DFT results

Task: estimate the DFT (r2SCAN) result for Rh2SnBi (P21/c, #14).
Answer: Fermi-level density of states 0.22 per eV per atom

In the lab, LiCoPO4 (olivine, orthorhombic, Pnma) shows a saturation moment per atom of 0.5143 μB (along b, pulsed-field magnetization).
Q: What does r2SCAN+U give for LiCoPO4 (C2/c, #15)?
A: The net spin moment is 0.0 Bohr magnetons per atom.

Task: estimate the DFT (r2SCAN) result for YCu4Si2 (Cmmm, #65).
Answer: unscreened free-carrier plasma energy ħω_p 6.13 eV, lowest bare plasma energy over all polarisations 5.71 eV, energy of the lowest-lying plasmon 15.81 eV, plasmonic FOM (−Re ε/Im ε) at 633 nm 0.17, opaque-surface solar absorptance α_sol 37 % and fraction of daylight transmitted by a 10-nm-thick film 36 %

Q: What does r2SCAN+rVV10 give for CsMgI3 (P63/mmc, #194)?
A: The cell volume per atom is 40 Å³/atom.

Q: What does r2SCAN+rVV10 give for BaMg2Se3 (Immm, #71)?
A: The principal EFG component Vzz at the Ba site is 2.42 ×10²¹ V/m², the asymmetry parameter of the electric field gradient at Ba is 0.44, the size of the Ba NMR quadrupolar coupling CQ is 13.8 MHz, the highest NQR transition frequency for Ba is 7.12 MHz, the principal EFG component Vzz at the Mg site is -0.52 ×10²¹ V/m² and the asymmetry parameter of the electric field gradient at Mg is 0.07.

Q: What does r2SCAN+rVV10 give for ZnIn2Te4 (P-42m)?
A: The average electron effective mass is 0.23 m_e.

Task: estimate the r2SCAN+rVV10 result for C10H12BrNO3S (P21, #4).
Answer: hole effective mass at 2° from [10−1] 2.5 m_e, effective hole mass parallel to b 4.3 m_e and hole effective mass at 29° from the normal to the bc plane 43 m_e

Q: What does DFT (r2SCAN) give for Na2TiSnF8 (Cmmm, #65)?
A: The Bader volume averaged over Na sites is 8.4 Å^3, the Bader volume averaged over Ti sites is 6.5 Å^3, the Bader volume averaged over Sn sites is 21.2 Å^3 and the Bader volume averaged over F sites is 16.7 Å^3.

Q: What does r2SCAN+rVV10 give for SrCaY2Se4 (P2/m)?
A: The Sr 4d contribution to N(EF) in states per eV per Sr atom is 0.34, the Ca 3d contribution to N(EF) in states per eV per Ca atom is 0.28, the Y 4d contribution to N(EF) in states per eV per Y atom is 0.96 and the Se 4p contribution to N(EF) in states per eV per Se atom is 0.061.

Task: estimate the r2SCAN+rVV10 result for Al4SnSe7 (Pc, #7).
Answer: principal EFG component Vzz at the Sn site -12.9 ×10²¹ V/m² and asymmetry parameter of the electric field gradient at Sn 0.49

Task: estimate the DFT (r2SCAN) result for BaRhPt (Imma, #74).
Answer: G 47.9 GPa, Young's modulus 126 GPa, Poisson's coefficient ν 0.31, D_calc 11.7 g/cm^3, inverse volume compressibility 113 GPa and elastic anisotropy (universal index) 0.18

Q: What does r2SCAN+U give for CuMn2O5 (C2/c)?
A: The theoretical minimum direct band gap is 1.03 eV.

Task: estimate the r2SCAN+rVV10 result for MgCdMnTe3 (P3m1, #156).
Answer: NN Mn–Te separation 2.73 Å, NN Mg–Te separation 2.78 Å and NN Cd–Te separation 2.81 Å

Q: What does r2SCAN+rVV10 give for CsCrNpS4 (P-1, #2)?
A: The hole effective mass at 15° from [110] is 1.2 m_e and the hole effective mass at 13° from [1−10] is 8.3 m_e.

Task: estimate the DFT (r2SCAN) result for VPt3Zn2 (P4/mmm, #123).
Answer: cell volume per atom 14 Å³/atom

Task: estimate the r2SCAN+U shifted to the HSE06 gap result for RaMn2O3 (Immm, #71).
Answer: theoretical E_onset − Eg 0.96 eV, threshold energy for direct absorption of 10 per micrometer 4.67 eV, α_dir(589 nm) 0.00 per μm and η_max of an ideal 0.5 μm thick solar cell (direct transitions only) 2.4 %

Q: What does hybrid DFT (HSE06) give for LiMn2TiO6 (P1, #1)?
A: The maximum absolute site-projected moment within Mn spheres is 3.33 μB.

Q: What does r2SCAN+rVV10 give for Y6BiSb3As2 (C2/m, #12)?
A: The elastic constant C46 is -9.3 GPa.

Task: estimate the r2SCAN+rVV10 result for C12H12CoN10O2 (P21/c, #14).
Answer: size of the O NMR quadrupolar coupling CQ 7.17 MHz and highest NQR transition frequency for O 1.98 MHz

Task: estimate the DFT (r2SCAN) result for Mg6Ga5 (C2/m, #12).
Answer: cell volume per atom 20 Å³/atom

Task: estimate the DFT (r2SCAN) result for Sc4NiGa (P21/m, #11).
Answer: Sc 3d contribution to N(EF) in states per eV per Sc atom 0.83, Ni 3d contribution to N(EF) in states per eV per Ni atom 0.32, Ga 4s contribution to N(EF) in states per eV per Ga atom 0.013 and Ga 4p contribution to N(EF) in states per eV per Ga atom 0.28

Task: estimate the DFT (r2SCAN) result for MnAuGa (P-6m2, #187).
Answer: ρλ along the worst axis 17.3 ×10⁻¹⁶ Ω m²

Task: estimate the DFT (r2SCAN) result for Zr3NbBi (C2/m, #12).
Answer: G 45.6 GPa, Young's modulus 119 GPa, Poisson's coefficient ν 0.30, D_calc 8.36 g/cm^3, inverse volume compressibility 101 GPa and elastic anisotropy (universal index) 0.19

Task: estimate the r2SCAN+U result for CuFeCr2O7 (P1, #1).
Answer: bulk elastic modulus 98 GPa